Simulation summary

formula & space group & case & lab value & functional & remark & result \\
\hline
InV$_3$ & P4/mmm & on the lattice of Nb3In & - & HSE06 hybrid DFT & - & electronic DOS in a window of about ±0.2 eV centered on the Fermi energy 0.699 states/eV per atom; average electron speed at the Fermi level 3.026 10⁵ m/s \\
Bi$_8$Te$_3$ & R$\bar{3}$m & at 8 GPa & - & TPSS & - & mean atomic volume 30.6 Å³ per atom \\
LiCu$_3$ & Pm$\bar{3}$m & - & - & optB86b-vdW & - & formation enthalpy -0.03 eV per atom \\
Sb$_2$S$_2$Se & R$\bar{3}$m & - & - & r²SCAN+D3(BJ) & - & average electron effective mass 0.20 mₑ \\
CaRb$_2$Cl$_2$Br$_2$ & I4/mmm & - & - & SevenNet-l3i5 (machine-learned potential) & - & single-crystal elastic constant C44 5.06 GPa; Poisson's ratio (Voigt–Reuss–Hill average) 0.298; longitudinal wave velocity of the polycrystalline aggregate 3.107 km s⁻¹; transverse wave speed c$_T$ in a polycrystalline solid 1.667 km s⁻¹; elastic-constant Debye temperature T$_D$ 166.9 K \\
Ag3AuC4N4S4 & P1 & - & - & DFT (PBEsol) & - & formation enthalpy 0.27 eV per atom \\
ZnNa$_2$SiSe$_4$ & I$\bar{4}$ & at 2 GPa & - & r2SCAN meta-GGA & - & average electron effective mass 0.24 mₑ \\
BiCdBaNa & P4/nmm & - & - & DFT (PBEsol) & - & formation enthalpy -0.40 eV per atom \\
Nb3Au2 & I4/mmm & -3% uniaxial strain along [001] & - & AM05 & - & electronic DOS in a window of about ±0.2 eV centered on the Fermi energy 0.651 states/eV per atom \\
alpha-V$_2$Zn$_2$O$_7$ & - & at 3 GPa & - & DFT (PBEsol) & doubtful & average electron effective mass 2.23 mₑ \\
CaClI & C2/m & - & - & rev-vdW-DF2 & without LO-TO splitting & top zone-centre optical mode 237 cm⁻¹ \\
Ga$_2$In$_4$N$_3$As$_3$ & P$\bar{4}$m2 & - & - & r2SCAN meta-GGA & - & bulk modulus B$_0$ 92 GPa \\
WTiS$_3$Se & P3m1 & - & - & HSE06+D3(BJ) & - & mean atomic volume 17.9 Å³ per atom \\
Pb5GeSe3S3 & P4/mmm & - & - & r2SCAN meta-GGA & - & frequency of the lowest Γ-point optical mode (negative values denote imaginary frequencies) -121.6 cm⁻¹ \\
VZnCd2Al3 & C2/m & - & - & SevenNet-l3i5 (machine-learned potential) & - & Voigt–Reuss–Hill shear modulus 42.20 GPa; isotropic Young's modulus in the Voigt–Reuss–Hill (VRH) scheme 110.8 GPa; Poisson's ratio (Voigt–Reuss–Hill average) 0.313; longitudinal wave velocity of the polycrystalline aggregate 5.299 km s⁻¹; transverse wave speed c$_T$ in a polycrystalline solid 2.764 km s⁻¹; elastic-constant Debye temperature T$_D$ 350.5 K \\
NbHfSe$_3$Te & Pm & - & - & rVV10 & - & formation enthalpy -0.87 eV per atom \\
La4CoAg2 & C2/m & at 6 GPa & - & r2SCAN meta-GGA & - & cell length a 11.24 Å; lattice constant b 5.123 Å; unit cell dimension c 6.287 Å; calculated density 8.112 g/cc; mean nearest-neighbour (NN) spacing 2.650 Å \\
AlIn$_3$As$_2$Sb$_2$ & Pmm2 & - & - & DFT (PBEsol) & - & elastic-constant Debye temperature T$_D$ 231.4 K \\
BiBaN$_3$ & Pm$\bar{3}$m & - & - & HSE12 & - & calculated bandgap energy 0.00 eV \\
CoPtSr$_2$Si$_2$ & P$\bar{4}$m2 & +0.8% biaxial strain in the (001) plane & - & OFR2 & - & electronic DOS in a window of about ±0.2 eV centered on the Fermi energy 0.544 states/eV per atom; strain energy per atom 1.223 meV per atom; average in-plane normal stress (+ tensile, − compressive) 0.779 GPa \\
ZnCu$_3$Ni$_4$ & I4/mmm & -2.4% biaxial strain in the (100) plane & - & DFT (PBEsol) & - & calculated bandgap energy 0.00 eV \\
V$_3$Ta$_5$ & P4/mmm & - & - & PET-OMAD-S (machine-learned potential) & - & frequency of the lowest Γ-point optical mode (negative values denote imaginary frequencies) 33.01 cm⁻¹ \\
L12-ordered CuAu$_3$ & - & - & - & r2SCAN meta-GGA & doubtful & electronic DOS in a window of about ±0.2 eV centered on the Fermi energy 0.320 states/eV per atom \\
β-Pu$_2$O$_3$ & - & +1.2% uniaxial strain along [11-20] & Pu2O3 (P-3m1): ordered moment = 0.6 μB (for Pu, below 19 K, by neutron diffraction, on a polycrystal) & r2SCAN meta-GGA & - & largest on-site spin moment 4.330 μ_B; strain energy per atom 0.833 meV per atom; uniaxial tensile stress (negative in compression) 1.579 GPa \\
SnTi$_8$GeN$_4$O$_2$ & Imm2 & - & - & BEEF-vdW & - & electronic DOS in a window of about ±0.4 eV centered on the Fermi energy 0.530 states/eV per atom \\
Li7TaO6 & R3 & +0.5% biaxial strain in the (10-10) plane & - & r2SCAN meta-GGA & - & directional harmonic mean hole mass ⟨1/m$_h$*⟩⁻¹ 1.218 mₑ; strain energy per atom 0.229 meV per atom; average in-plane normal stress (+ tensile, − compressive) 1.045 GPa \\
RbLiGeF6 & P312 & +1% biaxial strain in the (11-20) plane & - & HSE06 hybrid DFT & - & (11$\bar{2}$0) out-of-plane strain -0.762 % \\
C10H14N4O3 & P-1 & - & - & HSE12s & - & calculated bandgap energy 3.39 eV \\
BaAg2GeS4 & I222 & - & BaAg2GeS4 (tetragonal, I-42m): band gap = 2.02 eV & HSE06 hybrid DFT & - & calculated bandgap energy 1.72 eV \\
ScInN2 & Cm & - & - & r2SCAN meta-GGA & doubtful & average electron effective mass 0.39 mₑ \\
KRbCd2Ir2Cl12 & C2 & - & - & r2SCAN meta-GGA & doubtful & directional harmonic mean hole mass ⟨1/m$_h$*⟩⁻¹ 3.052 mₑ \\
CaAuIn & Pnma & at 2 GPa & CaAuIn (Pnma) at ambient pressure: volume = 23.72 Å³/atom (diffraction) & PET-OMAD-S (machine-learned potential) & - & mean atomic volume 22.5 Å³ per atom \\